DFT results

Q: What does Boltzmann equation in r²SCAN+U give for alpha-bismuth iron oxide (temperature: 300)?
A: The mean phonon Γ/ω at 300 K (r2SCAN+U BTE) is 4.80 % and the relative contribution of phonon coherences to the lattice thermal conductivity at 300 K (BTE, r2SCAN+U) is 14.14 %.

Task: estimate the HSEsol result for Tl2SeBr4Cl2 in I4/mmm.
Answer: ion-clamped dielectric constant 5.11, frequency of the softest optical mode at the Brillouin-zone center -26 cm-1 and highest zone-centre vibrational frequency including the LO shift 309 cm-1

Q: What does r²SCAN+rVV10 give for PdNb2Te6 in C2/m?
A: The E_f is -0.5 eV per atom.

Q: What does DFT-r2SCAN give for BePr2CaO5 in Pna21?
A: The high-frequency dielectric constant ε_∞ (r2SCAN) is 4.27.

Task: estimate the r²SCAN+U, at 300 K with vibrations result for Fe10Sr10O29 in Pmmm.
Answer: r2SCAN+U volume at 300 K including vibrational effects 11.93 Å³ per atom

Experiment gives GaS (P63/mmc) a volume of 21.57 Å³/atom (diffraction).
Q: What does r²SCAN+rVV10 give for hexagonal gallium monosulfide?
A: The V/N is 22 Å³ per atom.

Task: estimate the r²SCAN+rVV10 result for Sn2MgNa2S6 in C2/m.
Answer: V/N 22 Å³ per atom

Task: estimate the DFT-HSE06 result for CaLaMgTaO6 in P21.
Answer: calculated band gap 6.1 eV

Q: What does DFT-r2SCAN give for InNb8 in I4/mmm?
A: The calculated density is 8.58 g/cm3, the energy relative to competing phases is 27 meV/atom, the atomization energy per atom is 5.97 eV per atom and the density of states at the Fermi level is 0.98 per eV per atom.

Task: estimate the DFT-HSE06 result for ordered Sr0.2Ca0.8O in R-3m.
Answer: magnetization M 0.0 μB per atom

Task: estimate the DFT-HSE06 result for Mo2ScO6 in P42/mnm.
Answer: calculated band gap 0.0 eV

Task: estimate the DFT-HSE06 result for GaAlAsP in Cc.
Answer: calculated band gap 2.1 eV

Q: What does DFT-r2SCAN give for IrTiZr in I4mm?
A: The calculated density is 10.60 g/cm3, the energy relative to competing phases is 167 meV/atom, the atomization energy per atom is 6.50 eV per atom and the density of states at the Fermi level is 0.46 per eV per atom.

Task: estimate the DFT-r2SCAN result for Pb2Sc2Ca2O in I4/mmm.
Answer: magnetization M 0.0 μB per atom

Q: What does DFT-r2SCAN give for V3YO9(101) surface in P21/m?
A: The VBM depth below vacuum is 7.7 eV.

Task: estimate the DFT-HSE06 result for cubic hafnium tungstate.
Answer: calculated smallest valence-to-conduction band separation at the same k-point 5.59 eV, calculated density 5.80 g/cm3 and energy relative to competing phases 5 meV/atom

Q: What does DFT-r2SCAN give for Hf4N3 in R-3m?
A: The G is 151 GPa and the Young's modulus of elasticity is 373 GPa.

Q: What does DFT-r2SCAN give for Sn2MnCdO6 in R3?
A: The G is 52 GPa and the Young's modulus of elasticity is 141 GPa.

Task: estimate the r²SCAN+rVV10 result for Ce2Rb2S5 in Cmce.
Answer: bulk elastic modulus 46 GPa

Q: What does r²SCAN, for the best-conducting or the mean polarisation give for Bi4CuLa2 in P-4m2 (remark: above a zero of ε1 at 1.96 eV that is too damped to count)?
A: The energy of the lowest-lying plasmon mode for the most conducting or the mean polarization is 12.67 eV.

Task: estimate the PBE0 result for ZrAg2TeO6 in R-3.
Answer: calculated band gap 4.3 eV

Q: What does DFT-r2SCAN give for hollandite-type Ti3AlKO8 in Cm?
A: The calculated density is 3.83 g/cm3, the energy relative to competing phases is 24 meV/atom and the atomization energy per atom is 6.37 eV per atom.

Q: What does r²SCAN+U give for Ca2CrNbO6 in P21/c?
A: The largest site-resolved magnetic moment is 2.39 μ_B, the magnetization is 0.00 T and the lowest energy among non-FM spin configurations, referenced to FM is -13 meV per magnetic atom.

Q: What does DFT-r2SCAN give for calcium gallium sulfide(110) surface in P21/c (remark: perhaps lowered by a distortion)?
A: The specific surface energy is 0.5 J/m².